| Formula | Space group | Theory | Remark | Result | expt. |
|---|---|---|---|---|---|
| anglesite (PbSO$_{4}$) | - | BEEF-vdW | - | calculated direct band gap 4.26 eV | - |
| cubic Laves phase TaCo$_{2}$ | - | BEEF-vdW | - | volume 13 Å³/atom | volume 12.59 Å³/atom (diffraction) |
| perovskite KZnF$_{3}$ | Pm$\bar{3}$m | revPBE+D3 | - | bulk elastic modulus 68 GPa | bulk modulus 80 GPa (adiabatic) |
| AgBiP2S6 | P-1 | optB86b-vdW | - | cell parameter a 6.407 Å; b 7.171 Å; c-axis lattice parameter 9.588 Å; lattice angle α 92.24 deg; unit cell parameter beta 91.44 deg; unit cell angle ∠(a, b) 95.36 deg | a = 6.383, b = 7.144, c = 9.537 Å (single crystal, 298 K, single-crystal X-ray diffraction, on the paper's own axes) |
| CsGeB3O7 | Pna21 | optB86b-vdW | - | volume 14 Å³/atom | volume 13.69 Å³/atom (293 K, diffraction) |
| cubic Sr$_{2}$AlNbO$_{6}$ | Fm$\bar{3}$m | RPBE | - | calculated direct band gap 3.01 eV | - |
| helvite (Be$_{3}$Mn$_{4}$Si$_{3}$O$_{12}$S) | - | BLYP | - | cell parameter a 8.371 Å | a = 8.291 Å (helvine) |
| NaClO3 | P213 | DFT (LDA) | - | bulk elastic modulus 38 GPa | bulk modulus 24.6 GPa (isothermal) |
| AsI3 | R-3 | revPBE | it relaxed far from the starting structure | formation enthalpy -0.2 eV/atom | formation enthalpy -58.2 kJ/mol (D0_5, trigonal, 298 K) |
| Nd2Te3 | Pnma | r²SCAN-L | - | volume 33 Å³/atom | volume 31.72 Å³/atom (153 K, diffraction) |
| cubic TlCl | Pm$\bar{3}$m | BLYP | - | aggregate shear modulus 4.32 GPa; aggregate Young's modulus 12.0 GPa; aggregate Poisson's ratio 0.389; elastic stiffness constant C$_{11}$ 35.6 GPa; elastic stiffness constant C$_{12}$ 9.3 GPa; elastic stiffness constant C$_{13}$ 9.3 GPa | shear modulus 9.43 GPa (CsCl type, 298 K, Hill average from single-crystal constants, ultrasonic pulse), Young's modulus 25 GPa, Poisson's ratio 0.33, C11 40.3 GPa (cubic, single crystal, 298 K), C12 15.37 GPa (cubic, single crystal, 298 K) |
| hcp Tb | - | vdW-DF3-opt2 | - | cell parameter a 3.562 Å; c-axis lattice parameter 5.593 Å | a = 3.6, c = 5.697 Å (hcp, 297 K, X-ray diffraction) |
| Ti$_{3}$GeC$_{2}$ MAX phase | - | DFT-HSE06 | without LO-TO splitting | top zone-centre optical mode 700 cm-1 | highest zone-centre phonon 664 cm⁻¹ (highest Raman-active mode, A1g, Raman spectroscopy) |
| wurtzite CuH | - | optB88-vdW | - | bulk elastic modulus 106 GPa | bulk modulus 72.5 GPa (298 K, DAC XRD compression) |
| α-quartz GeO$_{2}$ | P3$_{1}$21 | B3LYP | - | calculated VBM–CBM gap 5.5 eV | band gap 6.6 eV (hexagonal, quartz type) |
| Mn3B4 | Immm | revTPSS | - | cell parameter a 2.934 Å; b 2.952 Å; c-axis lattice parameter 12.590 Å | a = 2.96, b = 3.032, c = 12.86 Å (diffraction, on the paper's own axes) |
| La5Si3 | I4/mcm | r²SCAN+D3 | - | formation enthalpy -0.7 eV/atom | - |
| rutile-type CrO$_{2}$ | - | PBE+D3 | - | μ$_{spin}$(Cr) 1.73 μB | - |
| ilmenite-type CoTiO$_{3}$ | - | PBE0 | - | highest Γ-point phonon frequency including LO-TO splitting 779 cm-1 | - |
| KTP-type RbTiO(AsO$_{4}$) | - | B3LYP | - | electronic dielectric constant 3.27 | - |
| monoclinic TaNi$_{3}$ | P2$_{1}$/m | revPBE | - | volume 13 Å³/atom | TaNi3 (Pmmn): volume 12.34 Å³/atom (diffraction) |
| NaCaB5O6(OH)6·5H2O | P-1 | DFT-r2SCAN | - | aggregate shear modulus 19.0 GPa; aggregate Young's modulus 48.9 GPa; aggregate Poisson's ratio 0.288; elastic stiffness constant C$_{12}$ 17.7 GPa; elastic stiffness constant C$_{13}$ 20.0 GPa; elastic stiffness constant C$_{33}$ 66.7 GPa | - |
| rutile NiF$_{2}$ | - | DFT-PBE | - | formation enthalpy -1.7 eV/atom | formation enthalpy -651.5 kJ/mol (298 K) |
| B2 RuAl | Pm-3m | DFT-r2SCAN | - | formation enthalpy -0.7 eV/atom | formation enthalpy -109 kJ/mol (calorimetry) |
| hexagonal close-packed Tc | - | SCAN | - | volume 14 Å³/atom | volume 14.30 Å³/atom (diffraction) |
| orthorhombic α-CuSCN | - | r²SCAN+D3 | - | volume 16 Å³/atom | volume 16.53 Å³/atom (diffraction) |
| YMnO3 | P63cm | DFT-r2SCAN | - | cohesive energy 6.20 eV/atom | - |
| bixbyite In2O3 | Ia-3 | r²SCAN+rVV10 | - | formation enthalpy -1.9 eV/atom | formation enthalpy -925.8 kJ/mol (298 K, Kubaschewski thermochemical tables) |
| cubic Ni$_{2}$TiIn | Fm$\bar{3}$m | PBE0 | - | volume 14 Å³/atom | - |
| half-Heusler DyNiSb | - | BEEF-vdW | - | cell parameter a 6.383 Å | a = 6.298 Å (MgAgAs type (half-Heusler)) |
| hexagonal TbInO$_{3}$ | P6$_{3}$cm | r²SCAN+D4 | - | cell parameter a 6.298 Å; c-axis lattice parameter 12.256 Å | a = 6.309, c = 12.307 Å (273 K, diffraction) |
| triclinic LiSrAl$_{3}$N$_{4}$ | P$\bar{1}$ | DFT-HSE06 | - | calculated direct band gap 4.40 eV | - |